Calculated properties

r²SCAN predicts that Gd2Mn3Cu9P7 [P-6] has a real permittivity ε′ at 633 nm of 9.6 and an ε″(633 nm) of 21.
r²SCAN predicts that CuHgPtO4 [Imma] has an E_f of -0.6 eV atom⁻¹.
r2SCAN+rVV10 predicts that C9H12O8Zn [P-1] has a zinc 3d occupation number per atom of 10, a Zn 3d-band center vs. VBM (occupied states) of -4.59 eV, a hydrogen 1s occupation number per atom of 0.5, a H 1s-band center vs. VBM (occupied states) of -6.35 eV, a carbon 2p occupation number per atom of 2.6 and a C 2p-band center vs. VBM (occupied states) of -5.18 eV.
r²SCAN gives α′H-Ca2SiO4 a bulk elastic modulus of 110 GPa. Experiment gives Ca2SiO4 (P21/c) a bulk modulus of 103 GPa (powder).
r²SCAN gives AgSO3 [P21/c] an elastic constant C11 of 31.8 GPa, an elastic constant C12 of 16.1 GPa, an elastic constant C13 of 15.0 GPa, an elastic constant C22 of 21.8 GPa, an elastic constant C23 of 9.8 GPa and an elastic constant C33 of 19.2 GPa.
HSE predicts that CoFeF5 [Immm] has a calculated band-gap energy of 3.6 eV.
r²SCAN predicts that Sc4AgInAl2 [R-3m] has a free-carrier plasma frequency of 2.80 eV, an rms Fermi velocity ⟨v_F²⟩^(1/2) of 2.85 ×10⁵ m/s, a ρλ of 20.4 ×10⁻¹⁶ Ω m², a minimum plasma energy ħω_p of 2.78 eV, a ħω_p (max) of 2.82 eV and a product of resistivity and electron mean free path along the most favourable axis of 20.2 ×10⁻¹⁶ Ω m².
r²SCAN gives CaYAu4 [Amm2] a L* of 82, a color coordinate a* of -6, a CIE b* of 14 and a chroma (C*ab) of 15.
r²SCAN predicts that La2CuZnAs2O2 [P-4m2] has a D(EF) of 0.26 per eV per atom.
HSE gives CsCuAuBr6 [P1] a largest absolute integrated magnetization in any Cu atomic sphere of 0.56 μ_B.
r2SCAN+rVV10 gives C18H20CuN6O10 [P-1] an average volume per atom of 9 Å³/atom.
r²SCAN predicts that Zr2Zn3Al [Fmmm] has a L* of 74, a color coordinate a* of 0.00, a CIE b* of 7 and a chroma (C*ab) of 7.
r²SCAN predicts that CaLa6Mg5 [Cmmm] has a lanthanum 5d occupation number per atom of 2.7, a normalized first moment of the occupied La 5d projected density of states about EF of -0.99 eV, a lanthanum 4f occupation number per atom of 0.1 and a normalized first moment of the occupied La 4f projected density of states about EF of -0.57 eV.
r²SCAN gives Fe2Pd9Te [P4/mmm] a main component Vzz of the EFG tensor at Fe of -0.46 ×10²¹ V/m², an EFG asymmetry parameter η at the Fe site of 0.00, a main component Vzz of the EFG tensor at Te of 10.3 ×10²¹ V/m² and an EFG asymmetry parameter η at the Te site of 0.00.
r²SCAN gives Ta4BP [P4/mcc] an ε″ (interband, 3 eV) of 17 and an ε″ (interband, 5 eV) of 12.
r2SCAN+U predicts that Li6Np2O7 [P-1] has a total magnetic moment per atom of 0.0 Bohr magnetons per atom.